Computed values

Crystal, Symmetry, Case, Method, Remark, Result, experiment
Sc4PtAuAg6, I4mm, -, HSE06, -, volume 18.5 Å³/atom, -
AlAs₂In₂P, "Imm2, #44", -, PET-OMat-S (machine-learned potential), -, bulk modulus 57 GPa, -
Au₇Cu, "Fmmm, #69", -, EAM (force field), -, volume 16.4 Å³/atom, -
yttrium orthovanadate, "I4₁/amd, #141", -2% biaxial strain in the (100) plane, HSE06, -, calculated band gap 4.64 eV, "unstrained YVO4 (I41/amd): optical gap 4.0 eV (absorption edge, approximate)"
NOScV, "P4/mmm, #123", -, r²SCAN+SOC, -, "largest spin moment on one atom 2.327 μB; largest orbital moment on one atom, in size 0.025 μB", -
O1-NiO2, P-3m1, +0.8% uniaxial strain along [1-100], HSE06+D3, doubtful: two programs disagree under rVV10, lattice constant c 4.580 Å, -
As₄BaFe₂O₁₄, "C2/c, #15", -, r²SCAN, not the ground state, largest spin moment on one atom 4.188 μB, -
ZnRhCl6, R-3, -, SevenNet-l3i5 (machine-learned potential), -, volume 21.5 Å³/atom, -
Li2InBiCl6, R-3, -, PBEsol, -, mean electron mass 0.72 m_e, -
C28H24N2O4S4, P-1, at 1.5 GPa, rVV10, doubtful: the cell isn't fully relaxed, calculated smallest direct gap 1.096 eV, -
BaGeS₄Zn, "P2₁/m, #11", -, r²SCAN, -, volume 25.1 Å³/atom, -
KOTl, "C2/m, #12", -, DD-PBE0, -, calculated band gap 2.19 eV, -
HfS₃SeZr, "Pm, #6", -, LDA, doubtful, mean electron mass 0.58 m_e, -
In₃Rh, "Cmcm, #63", -, r²SCAN, -, density 8.941 g/cm³; mean distance to the nearest neighbour 2.767 Å; lattice constant a 3.880 Å; lattice constant b 9.727 Å; lattice constant c 8.806 Å; shortest distance from Rh to another atom 2.756 Å, -
AsLa₂N, "P4/mmm, #123", -, PBEsol, -, energy of formation -1.10 eV/atom, -
WMoSSe3, Pm, +1.6% uniaxial strain along [010], rev-vdW-DF2, -, volume 20.1 Å³/atom, -
As₂Ba₃N, "P-62m, #189", -, PET-OMat-S+D3(BJ) (machine-learned potential), -, lowest optical phonon at the zone centre (negative if imaginary) 31.05 cm⁻¹, -
Al2MoC2, P-6m2, -, rSCAN, -, density of states within about 0.2 eV of the Fermi level 0.381 states/eV per atom, -
Li3LaAs2, P-3m1, -, r²SCAN, -, onset of strong absorption (10 per μm) 1.475 eV; reflectance at 589 nm 36.15 %; refractive index at 589 nm 3.671; extinction coefficient at 589 nm 1.086; refractive index at 193 nm 1.544; extinction coefficient at 193 nm 2.262, -
decane, "P-1, #2", -, PET-OMat-S+D3(BJ) (machine-learned potential), -, volume 7.6 Å³/atom, "volume 7.93 Å³/atom (150 K, diffraction)"
GaNi₂Pd₈, "C2/m, #12", no spin, r²SCAN, -, calculated band gap 0.00 eV, -
Ni3Au, Pm-3m, -, EAM (force field), -, lowest optical phonon at the zone centre (negative if imaginary) 132.6 cm⁻¹, -
HgO₅Pb₄, "I4/m, #87", -, PBEsol, -, density 10.83 g/cm³; lattice constant a 8.233 Å; lattice constant c 5.021 Å; mean distance from the Pb site to its 6 nearest neighbours 2.629 Å, -
Co₂Ga₂Lu, "I4/mmm, #139", -, MGGAC, -, calculated band gap 0.00 eV, -